DFT results

With GW (G₀W₀@HSE06), we obtain for CsLiMgS₂ (cesium lithium magnesium sulfide) [C2/m, no. 12] a calculated energy band gap of 5.2 eV. Calculations on B2 RhAl [Pm-3m] (-1% uniaxial strain along [110]) with PBEsol+DMFT yield a calculated energy band gap of 0.0 eV. Calculations on GaAl₂P₃ (gallium aluminum phosphide) [C222, no. 21] with B3PW91 yield a calculated energy band gap of 2.7 eV. With HSE06, we obtain for YTiHfIr2 [I-4m2] a calculated energy band gap of 0.0 eV. Calculations on CaYGe₂ (calcium yttrium germanide) [Amm2, no. 38] with HSEsol yield a calculated energy band gap of 0.0 eV. Calculations on HfZrS₂Se₂ [P1, no. 1] with evGW0@r2SCAN yield a calculated energy band gap of 1.5 eV. Calculations on Au₂ZnSiSe₄ [I4̄, no. 82] with evGW0@r2SCAN yield a calculated energy band gap of 0.7 eV. With HSE06, we obtain for vacancy-ordered double perovskite cesium tin(IV) bromide a calculated energy band gap of 2.5 eV. Calculations on KHgBiF₆ (potassium mercury bismuth fluoride) [P6̄, no. 174] with evGW@r2SCAN yield a calculated energy band gap of 6.7 eV. With HLE17, we obtain for Mg₃ZnSi₂O₈ [R3̄m, no. 166] a calculated energy band gap of 4.8 eV. Calculations on WNi₃In₂ intermetallic [P4/mmm, no. 123] with PBEsol yield a calculated energy band gap of 0.0 eV. With GW (G₀W₀@r2SCAN), we obtain for beta-cristobalite-type germania [I4̄2d, no. 122] ((001) plane strained biaxially by +1%) a calculated energy band gap of 6.9 eV. Measurements on unstrained GeO2 (rutile, P42/mnm) find a band gap of 4.68 eV (10 K, optical absorption). With HISS+SOC, we obtain for InGaBi₂ intermetallic [I4̄2d, no. 122] a calculated energy band gap of 0.0 eV. With HSE06, we obtain for PbSiCSn [R3m] a calculated energy band gap of 0.0 eV. With optPBE-vdW, we obtain for LaTi₂CoIr intermetallic [Cmcm, no. 63] a calculated energy band gap of 0.0 eV. Calculations on MoTeS₄ [P2/m, no. 10] ((100) plane strained biaxially by +2%) with LDA yield a calculated energy band gap of 0.0 eV.